Cu1 In1 Nb1 Ni1 (F-43m, No. 216) was studied in BLYP, where its electronic DOS in a window of about ±0.2 eV centered on the Fermi energy equals 0.630 states/eV per atom, its average v_F equals 3.280 10⁵ m/s, its G_VRH equals 41.28 GPa, its VRH-averaged elastic modulus E equals 113.4 GPa, its single-crystal elastic constant C11 equals 176.8 GPa and its single-crystal elastic constant C12 equals 135.1 GPa.
As1 Bi1 P1 Sb1 Ti4 (P2/m, No. 10) (-3% biaxial strain in the (001) plane) was studied in PBEsol, where its electronic DOS in a window of about ±0.2 eV centered on the Fermi energy equals 0.681 states/eV per atom, its E_strained − E_unstrained equals 16.32 meV per atom and its mean in-plane stress σ_∥ (positive = tensile) equals -4.634 GPa.
Within r2SCAN, Ga1 Zn5 Zr1 (P4/mmm, No. 123) is found to have an electronic DOS in a window of about ±0.2 eV centered on the Fermi energy of 0.505 states/eV per atom.
Pd3 Pt1 (Pmm2, No. 25) was studied in r2SCAN, where its electronic DOS in a window of about ±0.2 eV centered on the Fermi energy equals 2.036 states/eV per atom, its average v_F equals 2.319 10⁵ m/s, its ħω_p (directional average) equals 5.851 eV and its ρ_0λ averaged over transport directions equals 5.162 10⁻¹⁶ Ω m².
Au8 Nb1 W1 (Cmmm, No. 65) was studied in PBEsol, where its electronic DOS in a window of about ±0.2 eV centered on the Fermi energy equals 0.462 states/eV per atom, its G_VRH equals 46.08 GPa, its VRH-averaged elastic modulus E equals 128.0 GPa, its isotropic Poisson ratio (VRH) equals 0.389, its longitudinal wave velocity of the polycrystalline aggregate equals 3.719 km s⁻¹ and its speed of sound (shear waves, polycrystal) equals 1.586 km s⁻¹.
Within r2SCAN+D3(BJ)-ATM, gamma-TiCu (P4/nmm) (+2.4% biaxial strain in the (100) plane, other dimensions held) is found to have an electronic DOS in a window of about ±0.2 eV centered on the Fermi energy of 0.607 states/eV per atom, an average v_F of 3.806 10⁵ m/s, an E_strained − E_unstrained of 15.66 meV per atom and a mean in-plane stress σ_∥ (positive = tensile) of 7.010 GPa.
As1 Ni5 Zr1 (P4/mmm, No. 123) (on the lattice of ZrPd5As) was studied in r2SCAN, where its electronic DOS in a window of about ±0.2 eV centered on the Fermi energy equals 0.588 states/eV per atom.
In2 Si1 Zr3 (P4/mmm, No. 123) (on the lattice of Zr3In2Al) was studied in PBEsol, where its electronic DOS in a window of about ±0.2 eV centered on the Fermi energy equals 0.611 states/eV per atom, its ħω_p (directional average) equals 4.229 eV, its basal-plane Drude plasma energy ħω_p equals 4.967 eV, its Drude ħω_p (c-axis component) equals 2.075 eV, its ρ_0λ averaged over transport directions equals 15.25 10⁻¹⁶ Ω m² and its in-plane ρ_0 × λ (⊥ c) equals 11.22 10⁻¹⁶ Ω m².
Within PBEsol+D3, In2AlP2Sb (P-3m1) is found to have an electronic DOS in a window of about ±0.2 eV centered on the Fermi energy of 0.384 states/eV per atom.
In6 Li1 Zr1 (P4/mmm, No. 123) was studied in MGGAC, where its electronic DOS in a window of about ±0.2 eV centered on the Fermi energy equals 0.325 states/eV per atom.
Within AM05, NaS3 (Imm2) is found to have an electronic DOS in a window of about ±0.2 eV centered on the Fermi energy of 0.164 states/eV per atom and an average v_F of 5.380 10⁵ m/s.
Within r2SCAN, Heusler TiAu₂In (remark: doubtful: the average over energy may be far from the value at the Fermi level itself, and can even change the other way) is found to have an electronic DOS in a window of about ±0.2 eV centered on the Fermi energy of 0.512 states/eV per atom.
rock-salt InTe (+4.5% shear strain between [001] and [110]) was studied in MS1, where its electronic DOS in a window of about ±0.2 eV centered on the Fermi energy equals 0.457 states/eV per atom, its average v_F equals 10.13 10⁵ m/s, its E_strained − E_unstrained equals 3.538 meV per atom and its shear component of the stress tensor equals 0.762 GPa.
MoPdNi2Ge2 (P4mm) (-1% uniaxial strain along [001]) was studied in rev-vdW-DF2, where its electronic DOS in a window of about ±0.2 eV centered on the Fermi energy equals 0.831 states/eV per atom.
C1 Zr2 (P-3m1, No. 164) (on the lattice of Ta2C) was studied in r2SCAN, where its electronic DOS in a window of about ±0.2 eV centered on the Fermi energy equals 0.658 states/eV per atom, its average v_F equals 3.481 10⁵ m/s, its ħω_p (directional average) equals 4.344 eV, its basal-plane Drude plasma energy ħω_p equals 4.446 eV, its Drude ħω_p (c-axis component) equals 4.132 eV and its ρ_0λ averaged over transport directions equals 10.62 10⁻¹⁶ Ω m².
Bi1 Li3 Se4 (Cmmm, No. 65) was studied in rev-vdW-DF2, where its electronic DOS in a window of about ±0.2 eV centered on the Fermi energy equals 0.238 states/eV per atom.
Within LAK, Mg1 Nb2 Sc1 (P4/mmm, No. 123) (remark: doubtful: the average over energy may be far from the value at the Fermi level itself, and can even change the other way) is found to have an electronic DOS in a window of about ±0.2 eV centered on the Fermi energy of 0.982 states/eV per atom.
Hf1 In1 Pt1 Rh1 (F-43m, No. 216) was studied in HISS, where its electronic DOS in a window of about ±0.2 eV centered on the Fermi energy equals 0.411 states/eV per atom and its average v_F equals 7.014 10⁵ m/s.
Within LDA, NiPt (R-3m) (+2.25% biaxial strain in the (10-10) plane) is found to have an electronic DOS in a window of about ±0.2 eV centered on the Fermi energy of 1.663 states/eV per atom, an average v_F of 3.065 10⁵ m/s, a spin polarization P close to the Fermi level of -68.30 % and a largest on-site spin moment of 0.767 μ_B. Measurements on unstrained Ni0.5Pt0.5 (alloy, Fm-3m) find an ordered moment of 0.28 μB (for Ni, magnetic diffuse neutron scattering).
Ca1 P1 Zn2 (Cm, No. 8) was studied in HISS, where its electronic DOS in a window of about ±0.2 eV centered on the Fermi energy equals 0.231 states/eV per atom and its average v_F equals 7.147 10⁵ m/s.
A15-type V₃Ge (-1.2% uniaxial strain along [110]) was studied in HISS, where its electronic DOS in a window of about ±0.2 eV centered on the Fermi energy equals 0.667 states/eV per atom, its E_strained − E_unstrained equals -0.244 meV per atom and its uniaxial normal stress (compression negative) equals 0.018 GPa.
Within HSE06, Au1 Ga1 Ni2 (Fm-3m, No. 225) is found to have an electronic DOS in a window of about ±0.2 eV centered on the Fermi energy of 0.382 states/eV per atom and an average v_F of 8.461 10⁵ m/s.
Ir2 Ni1 (Immm, No. 71) was studied in r2SCAN+SOC, where its electronic DOS in a window of about ±0.2 eV centered on the Fermi energy equals 1.066 states/eV per atom and its average v_F equals 3.529 10⁵ m/s.
In2 Rh1 (Cmc2₁, No. 36) (+3% uniaxial strain along [001], other dimensions held) was studied in r2SCAN, where its electronic DOS in a window of about ±0.2 eV centered on the Fermi energy equals 0.377 states/eV per atom, its E_strained − E_unstrained equals 7.890 meV per atom and its uniaxial normal stress (compression negative) equals 3.751 GPa.